With PBEsol, we obtain for SnZnTl2Se4 [#121] (remark: without LO-TO splitting) a highest-frequency Γ mode without LO–TO splitting of 243 cm-1.
Calculations on C18H8N4O2 [#12] (under 4 GPa) with HSE06+D3(BJ) (remark: without LO-TO splitting) yield a highest-frequency Γ mode without LO–TO splitting of 3268 cm-1.
Calculations on Al2Rh4FeHg [#123] with PBEsol (remark: without LO-TO splitting) yield a highest-frequency Γ mode without LO–TO splitting of 324 cm-1.
With PET-OMAD-S+D3(BJ) (machine-learned potential), we obtain for C31H16Br2N9 [#2] (under 3 GPa) (remark: without LO-TO splitting) a highest-frequency Γ mode without LO–TO splitting of 3162 cm-1.
Calculations on Ni2Pt3Fe [#65] with SevenNet-0 (machine-learned potential) (remark: without LO-TO splitting) yield a highest-frequency Γ mode without LO–TO splitting of 204 cm-1.
Calculations on Mg2Sc3GaO8 [R-3m] with SevenNet-0 (machine-learned potential) (remark: without LO-TO splitting) yield a highest-frequency Γ mode without LO–TO splitting of 617 cm-1.
With r²SCAN, we obtain for high-pressure UO3 (+5.4% shear, axes [100] and [010]) (remark: without LO-TO splitting) a highest-frequency Γ mode without LO–TO splitting of 802 cm-1.
With r²SCAN, we obtain for dhcp Al [P63/mmc] (+0.75% biaxial strain in the (0001) plane) (remark: without LO-TO splitting) a highest-frequency Γ mode without LO–TO splitting of 343 cm-1.
Calculations on Cu2Ba2Te2Se [#12] with PET-OMat-S (machine-learned potential) (remark: without LO-TO splitting) yield a highest-frequency Γ mode without LO–TO splitting of 196 cm-1.
With r²SCAN, we obtain for GaCo6Fe5 [#65] (remark: without LO-TO splitting) a highest-frequency Γ mode without LO–TO splitting of 307 cm-1.
Calculations on Y3PdCd2 [P4/mmm] with PET-OMat-S (machine-learned potential) (remark: without LO-TO splitting) yield a highest-frequency Γ mode without LO–TO splitting of 163 cm-1.
Calculations on In4Al3PAs6 [R3m] with SevenNet-0 (machine-learned potential) (remark: without LO-TO splitting) yield a highest-frequency Γ mode without LO–TO splitting of 324 cm-1.
With MACE-MPA-0+D3(BJ) (machine-learned potential), we obtain for AuS2TaO7 [#63] (remark: without LO-TO splitting) a highest-frequency Γ mode without LO–TO splitting of 962 cm-1.
Calculations on a 2D sheet of K2O with optB88-vdW (remark: without LO-TO splitting) yield a highest-frequency Γ mode without LO–TO splitting of 310 cm-1.
With PET-OMat-S+D3(BJ) (machine-learned potential), we obtain for Ga2Sc2Y3N7 [#139] (remark: without LO-TO splitting) a highest-frequency Γ mode without LO–TO splitting of 733 cm-1.
With PET-MAD-S 1.6+D3(BJ) (machine-learned potential), we obtain for La2Se2HF [#187] (remark: without LO-TO splitting) a highest-frequency Γ mode without LO–TO splitting of 907 cm-1.
Calculations on Cs2InH5 [P4/mmm] with PBEsol (remark: without LO-TO splitting) yield a highest-frequency Γ mode without LO–TO splitting of 1329 cm-1.
Calculations on Cu2MnB4 [#71] with PBEsol (remark: without LO-TO splitting) yield a highest-frequency Γ mode without LO–TO splitting of 941 cm-1.
With HSE06+D3, we obtain for COS [#160] (under 3 GPa) (remark: without LO-TO splitting) a highest-frequency Γ mode without LO–TO splitting of 2094 cm-1. Experimentally, COS (R3m) has a highest zone-centre phonon of 2004 cm⁻¹ (film, 65 K, infrared transmission at normal incidence).
With LDA, we obtain for HgLiRbTe2 [#119] (remark: without LO-TO splitting) a highest-frequency Γ mode without LO–TO splitting of 277 cm-1.
Calculations on C9H7As3 [P-1] (at 2 GPa) with r2SCAN+D3(BJ) (remark: without LO-TO splitting) yield a highest-frequency Γ mode without LO–TO splitting of 3219 cm-1.
With PET-OMat-S+D3(BJ) (machine-learned potential), we obtain for Cs5AgAs2 [R-3m] (remark: without LO-TO splitting) a highest-frequency Γ mode without LO–TO splitting of 195 cm-1.
Calculations on Ir2CoNi13 [#123] with r²SCAN (remark: without LO-TO splitting) yield a highest-frequency Γ mode without LO–TO splitting of 308 cm-1.
Calculations on In3RhIr2Zr3 [#189] with PET-MAD-S 1.6 (machine-learned potential) (remark: without LO-TO splitting) yield a highest-frequency Γ mode without LO–TO splitting of 227 cm-1.
Calculations on RhCu7 [P-6m2] with GFN1-xTB (tight binding) (remark: without LO-TO splitting) yield a highest-frequency Γ mode without LO–TO splitting of 226 cm-1.
Calculations on TiAgBaNaS4 [#82] with PET-OMat-S (machine-learned potential) (remark: without LO-TO splitting) yield a highest-frequency Γ mode without LO–TO splitting of 399 cm-1.
With SevenNet-l3i5 (machine-learned potential), we obtain for PbGe2F6 [#12] (remark: doubtful: it relaxed to a cell whose proportions differ from the given one's by over 8%; without LO-TO splitting) a highest-frequency Γ mode without LO–TO splitting of 431 cm-1.
Calculations on AlNa2BSe4 [#82] with SevenNet-l3i5 (machine-learned potential) (remark: without LO-TO splitting) yield a highest-frequency Γ mode without LO–TO splitting of 598 cm-1.
Calculations on Co5Ta4Ti [#123] with PBEsol (remark: without LO-TO splitting) yield a highest-frequency Γ mode without LO–TO splitting of 283 cm-1.
With SevenNet-0 (machine-learned potential), we obtain for ordered Ba0.5Sr0.5ZrO3 [#160] (remark: without LO-TO splitting) a highest-frequency Γ mode without LO–TO splitting of 799 cm-1.
With MACE-MPA-0 (machine-learned potential), we obtain for Al5GaAs4Sb2 [#156] (remark: without LO-TO splitting) a highest-frequency Γ mode without LO–TO splitting of 339 cm-1.
Calculations on La3B2C2O2 [#12] with MACE-MPA-0 (machine-learned potential) (remark: without LO-TO splitting) yield a highest-frequency Γ mode without LO–TO splitting of 971 cm-1.